Calculated properties

TaVS5 (space group Pm) (at 5 GPa) was studied in DFT-PBEsol, where its volume equals 18.0 Å^3/atom.
Sc4AlN5 (space group I4/mmm) was studied in DFT-HSE06, where its calculated E_gap equals 1.07 eV.
Co3V2Si4 (space group P-3m1) was studied in DFT (LDA) (remark: doubtful: it includes the strain energy of another functional's geometry), where its formation energy equals -0.42 eV atom⁻¹.
An atomically thin sheet of indium monotelluride (InTe) was studied in HSE06@PBE, where its calculated E_gap equals 1.96 eV.
Within DFT-r2SCAN, zinc blende germanium carbide (space group F-43m) (uniaxial [111] strain of +3.6%) is found to have a static dielectric constant of 10.9.
Within PBE+D3(BJ), Sc2Bi2As3I3 (space group C2/m) is found to have a density of electronic states g(E) within roughly 0.2 eV on either side of the Fermi level of 0.167 states/eV per atom.
Within DFT-PBEsol, Mg2CdZnO4 (space group Pm) (+1% (001) biaxial strain) is found to have an E_strain of 1.097 meV per atom and an average in-plane stress (tensile positive) of 1.505 GPa.
NaLiAs2F12 (space group R-3m) was studied in PBE0@PBE, where its calculated lowest direct bandgap equals 8.078 eV.
Within DFT-PBEsol, KY2CuS4 (space group Cmcm) (-0.5% (001) biaxial strain) is found to have a unit-cell edge length a of 3.880 Å, a unit-cell edge length b of 13.26 Å, a lattice constant c of 13.56 Å, a ρ of 3.893 g cm⁻³, an average nearest-neighbor distance of 2.549 Å and a shortest K–neighbor distance in the first coordination shell of 3.046 Å. Experimentally, KY2CuS4 (Cmcm) has a = 3.947, b = 13.345, c = 13.668 Å (diffraction, on the paper's own axes).
Hf5CN4 (space group R-3m) was studied in DFT (LDA), where its density of electronic states g(E) within roughly 0.2 eV on either side of the Fermi level equals 0.294 states/eV per atom.
Pt2Co3Si10 (space group R-3m) was studied in DFT-PBEsol, where its volume equals 13.8 Å^3/atom.
Within vdW-DF-C09, MgZn2O3 (space group Cm) is found to have a volume of 11.9 Å^3/atom.
Within PBE+D3(BJ), Sn4S7Se (space group Cm) (-1.5% (100) biaxial strain) (remark: doubtful) is found to have an electron band mass of 0.37 m0.
Within PET-OMat-S (machine-learned potential), Zr4V4W3Re (space group C2/m) is found to have a bulk modulus K of 163 GPa.
ZnSc2GeO6 (space group P-6m2) was studied in MACE-MPA-0 (machine-learned potential) (remark: without LO-TO splitting), where its highest-frequency Γ mode without LO–TO splitting equals 794 cm⁻¹.
Within PBEsol+D3, KLaSn2O6 (space group P4/mmm) (relaxed from the Cm phase) is found to have a formation energy of -2.35 eV atom⁻¹.